Computed values

formula & space group & case & theory & remark & result & experiment \\
\hline
Ti5WCo4 & P4/mmm, #123 & (101)-oriented surface, film 11.8 angstroms in thickness & HSE & doubtful: it includes the strain energy of another functional's geometry & surface energy 2.82 J/m² & - \\
ordered Mg0.5Zn0.5Pb2SnSe2S2 & Pm, #6 & - & HSE & - & calculated band gap 0.72 eV & - \\
RhNiCu2 & C2/m & (010) surface, 7.7 Å film & SevenNet-l3i5 (machine-learned potential) & - & surface energy 1.88 J/m² & - \\
LiHTe & Pmc21, #26 & - & LDA & - & energy of formation -0.47 eV per atom & - \\
TiS3 & P21/m & Li substituting for Ti, 1 in 8 & r2SCAN+rVV10 & - & calculated widest gap near the Fermi level 0.242 eV; calculated gap between filled and empty levels 0.000 eV & undoped TiS3 (P21/m): band gap = 0.9 eV (77 K, photocurrent spectroscopy) \\
ZnGa3Al12 & P4/mmm, #123 & v_Al^{×} (site 1 of 5), 32-site supercell, all Δμ = 0 relative to the elemental phases & SevenNet-0 (machine-learned potential) & - & defect formation energy 0.45 eV & - \\
Ga6AlP4As3 & Imm2, #44 & v_Ga^{×} (site 5 of 6), 28-atom supercell & HSE & - & calculated widest gap near the Fermi level 1.504 eV; calculated gap between filled and empty levels 0.000 eV & - \\
Y2Sc2AlN5 & C2/m, #12 & (100)-oriented surface, film 9.4 angstroms in thickness & GGA-PBEsol & - & work function 3.03 eV & - \\
MgYCo4 & F-43m, #216 & - & LAK & - & net moment 1.01 μB per atom & - \\
Ca4Sn2N & I41/amd, #141 & (001)-oriented surface, film 14.3 angstroms in thickness & GGA-PBEsol & - & work function 3.80 eV & - \\
Sr3AgIn & Cmcm, #63 & (001)-oriented surface, film 8.5 angstroms in thickness & GAM & - & work function 2.89 eV & - \\
NaFeGe2O6 & C2/c & neutral Fe vacancy, 40-atom cell, from the pure elements & r²SCAN & not the ground state & defect formation energy 7.22 eV & - \\
ScOBr & - & Sc_Br^{×} in a sheet, 24-atom supercell & GGA-PBEsol & - & height between the outermost atoms 6.355 Å; mean outward shift of the defect site's first shell of neighbours -0.056 Å; largest shift of a host atom 1.010 Å & - \\
TiZr8 & P6/mmm & - & HSE & - & calculated band gap 0.00 eV & - \\
Ag3In4Sn & P3m1, #156 & Pb_In (next to 3 Ag and 9 In), 1-in-16 replacement & MACE-MPA-0 (machine-learned potential) & - & substitution energy 0.19 eV & - \\
NaBaHgBi & F-43m, #216 & (110)-oriented surface, film 8.5 angstroms in thickness & HISS+SOC & - & ionization potential 3.35 eV & - \\
β′-MoO3 & - & Y_Mo (site 2 of 2), 1-in-8 replacement & HLE17 & doubtful & net spin moment of the cell 3.011 μB & - \\
Na4SiCN4 & C2/m & - & SevenNet-0 (machine-learned potential) & doubtful & transverse speed of sound in a polycrystal 3.217 km/s; elastic Debye temperature 433.4 K & - \\
Sr2PdZnAl6 & R-3, #148 & - & LDA & - & density of states within about 0.4 eV of the Fermi level 0.301 states/eV per atom & - \\
Sc10Ge4N3 & I4/mmm, #139 & - & r²SCAN & - & density of states within about 0.4 eV of the Fermi level 0.584 states/eV per atom & - \\
ordered Hf0.875Ti0.125C & C2/m, #12 & Nb_Hf (site 4 of 4), 1-in-14 replacement & GGA-PBEsol & - & density of states within about 0.4 eV of the Fermi level 0.164 states/eV per atom & - \\
In6PAs5 & R3, #146 & - & r²SCAN & doubtful: the gap is so narrow that the bands may be inverted & mean electron mass 0.02 electron masses & - \\
NiGe4 & P4/nbm, #125 & (101)-oriented surface, film 7.6 angstroms in thickness & LDA & doubtful: it includes the strain energy of another functional's geometry & surface energy 0.74 J/m² & - \\
CaV2O4 & Cmcm & Ti substituting for V, 1 in 12 & r2SCAN+rVV10 & - & substitution energy -1.73 eV & - \\